Hg2Pb3SnS6 (P3m1, trigonal) by N12-SX -> calculated smallest direct gap 0.893 eV
NaGaCl3Br (Cm, monoclinic), -3.6% uniaxial deformation along [010], cell otherwise fixed by GW (G₀W₀@HSE06) -> calculated smallest direct gap 7.206 eV
Au2Se (Pn-3m, cubic) by M11 -> calculated smallest direct gap 8.000 eV
alpha-N (Pa-3, cubic) by r2SCAN50 -> calculated smallest direct gap 13.59 eV [experimental value: N2 (Pa-3): optical gap 8.5 eV (film, 6 K, VUV absorption)]